Calculations on the Al4MoRu(010) surface in Cmmm, No. 65 (16.9 Å thin film) with DFT (r2SCAN) (remark: doubtful: it includes the strain energy of another functional's geometry) yield a γ_surf of 1.0 J m-2.
With DFT (LDA), we obtain for As13BrLa26Te12 in R3, No. 146 an electronic density of states near the Fermi level (within about 0.4 eV) of 0.491 states/eV per atom.
With DFT (r2SCAN), we obtain for BaCu2La2S6Sr in Amm2, No. 38 a photon energy at which the absorption coefficient reaches 10 μm⁻¹ of 3.108 eV, an optical reflectance for 589 nm light of 22.08 %, an index of refraction at 589 nm of 2.772, an extinction coefficient κ (λ = 589 nm) of 0.047, an index of refraction at 193 nm of 2.188 and an extinction coefficient κ (λ = 193 nm) of 1.561.
With DFT-PBEsol, we obtain for the GeSi4Sn(100) surface in I-4m2, No. 119 (slab thickness 6.0 Å, H-passivated) a valence band maximum below the vacuum level of 4.5 eV.
Calculations on a lutetium atom occupying a tantalum lattice site in wolframite-type indium tantalate (1-in-4 replacement) with DFT-PBEsol yield a total magnetization of the cell of 2 μB and a largest single-site spin moment (m_max) of 0.327 μB.
Calculations on neutral interstitial germanium in Au4Ge3Sr2Zn in P-4m2, No. 115 (30-atom host supercell, chemical potentials taken from the elemental phases) with PET-OMat-S (machine-learned potential) yield a ΔE_f of 1.7 eV.
With SG4, we obtain for a lanthanum atom occupying a titanium lattice site (15-fold site) in Sn3Ti5 in P63/mcm, No. 193 (1-in-20 replacement) an electronic density of states near the Fermi level (within about 0.4 eV) of 0.952 states/eV per atom.
With SevenNet-l3i5 (machine-learned potential), we obtain for the Co4Cu(100) surface in I4/m, No. 87 (8.2 Å thin film) a γ_surf of 2.2 J m-2.
Calculations on AlCaPt2Sc in I-4m2, No. 119 with DFT (LDA) yield an electronic density of states near the Fermi level (within about 0.4 eV) of 0.579 states/eV per atom.
Calculations on the (11-20) surface of MgCdSSe in P3m1 (10.4 Å film) with mBEEF yield a calculated direct gap E_g,dir of 2.877 eV.
With DFT (r2SCAN), we obtain for Fe3GaSi2 in P6/mmm, No. 191 a mean atomic volume of 13 Å^3/atom.
With DFT-PBEsol, we obtain for the Cu2SbTe3(010) surface in Cc, No. 9 (7.3 Å thin film) a work function Φ of 4.8 eV.
Calculations on the (101) surface of Mg3Au2In in P4/mmm (9.5 Å film) with DFT (r2SCAN) yield an average nearest-neighbor distance ⟨d_NN⟩ of 2.791 Å, a z_max − z_min of the slab's atomic positions of 7.957 Å and a smallest interatomic separation of 2.681 Å.
Calculations on a neutral lithium vacancy defect in Cl6Li2Te in P-31m, No. 162 (27-atom host supercell, chemical potentials taken from the elemental phases) with rVV10 yield a ΔE_f of 4.4 eV.
With DFT (LDA), we obtain for a neutral H interstitial in Cu5AlP in P4/mmm (28-atom cell, from the pure elements) (remark: doubtful: it includes the strain energy of another functional's geometry) a ΔE_f of 0.1 eV.
Calculations on a mercury atom occupying an aluminum lattice site in NiAl2O4 (nickel aluminum oxide) in I41/amd, No. 141 (1-in-8 replacement) with hybrid DFT (HSE06) yield an electronic density of states near the Fermi level (within about 0.4 eV) of 0.096 states/eV per atom, a spin polarisation of the electronic states near the Fermi level of -92.65 %, a total magnetization of the cell of 9 μB and a largest single-site spin moment (m_max) of 1.768 μB.
With HSE03, we obtain for a neutral Pt-on-W antisite in W2Mo7Pt3 in Pm (24-atom cell) an electronic density of states near the Fermi level (within about 0.4 eV) of 0.639 states/eV per atom.
Calculations on a (0001)-oriented film of Ba2F6Ni (~9 Å thick, indexed on the ordered crystal's axes) with HISS yield a calculated band gap E_g of 7.0 eV.
With hybrid DFT (HSE06), we obtain for the AgPt8(0001) surface in P-31m, No. 162 (6.8 Å thin film) (remark: doubtful: it includes the strain energy of another functional's geometry) a γ_surf of 1.6 J m-2.
With DFT (r2SCAN), we obtain for the (100) surface of AgZnPO4 (silver zinc phosphate) in I-4, No. 82 (12.8 Å thin film) a γ_surf of 0.6 J m-2.
With hybrid DFT (HSE06), we obtain for Co substituting for V in scheelite-type YVO4 in I41/a (1 in 4) a calculated largest energy gap near the Fermi level of 1.798 eV, a calculated energy gap between occupied and unoccupied states of 1.798 eV, a total magnetization of the cell of 4 μB and a largest single-site spin moment (m_max) of 2.572 μB. In experiments on undoped YVO4 (zircon, I41/amd), the band gap is 3.8 eV (single crystal, optical absorption and reflectance).
Calculations on MgPt2Zn2Ga2 in R-3m with SevenNet-0 (machine-learned potential) yield a mean atomic volume of 16 Å^3/atom.
Calculations on a chlorine atom occupying a selenium lattice site (next to 1 Ag and 3 Pt) in AgPt2Se4 in P2/m, No. 10 (1-in-16 replacement) with r2SCAN+D3(BJ) yield a substitutional energy of 0.5 eV.
Calculations on a (10-10)-oriented film of AlCu5 (~8 Å thick ({11-20} of the parent hexagonal lattice)) with DFT (r2SCAN) yield an electronic density of states near the Fermi level (within about 0.2 eV) of 0.316 states/eV per atom.
With DFT-PBEsol, we obtain for the Co2Ni3Pt(010) surface in Amm2, No. 38 (3.9 Å thin film) an average nearest-neighbor distance ⟨d_NN⟩ of 2.337 Å, a z_max − z_min of the slab's atomic positions of 2.803 Å and a smallest interatomic separation of 2.216 Å.
Calculations on the Ba2O6SrTa(010) surface in C2/m, No. 12 (12.1 Å thin film) with hybrid DFT (HSE06) yield an electronic density of states near the Fermi level (within about 0.2 eV) of 0.632 states/eV per atom.
Calculations on AuGaTiZn in Pmmm, No. 47 with DFT (r2SCAN) yield a lattice constant a of 3.893 Å, a unit-cell edge length b of 3.909 Å and a cell length c of 4.108 Å.
With WC, we obtain for a gallium atom occupying a tin lattice site in Ge2Si9Sn in Cm, No. 8 (1-in-4 replacement) (remark: doubtful: it includes the strain energy of another functional's geometry) a substitutional energy of 0.0 eV.
With DFT (r2SCAN), we obtain for NbMo6 in R-3 an electronic density of states near the Fermi level (within about 0.4 eV) of 0.529 states/eV per atom.
With LAK, we obtain for the Ge2STe(100) surface in P21/m, No. 11 (11.5 Å thin film) a valence band maximum below the vacuum level of 4.5 eV.
With hybrid DFT (HSE06), we obtain for neutral nickel on the cobalt site in CoNiZnZr in F-43m, No. 216 (supercell size: 32 atoms) (remark: doubtful) a largest single-site spin moment (m_max) of 1.578 μB.
With DFT-PBEsol, we obtain for the (100) surface of SrPd2GaSi in P4/nmm (8.6 Å film) a γ_surf of 1.1 J m-2.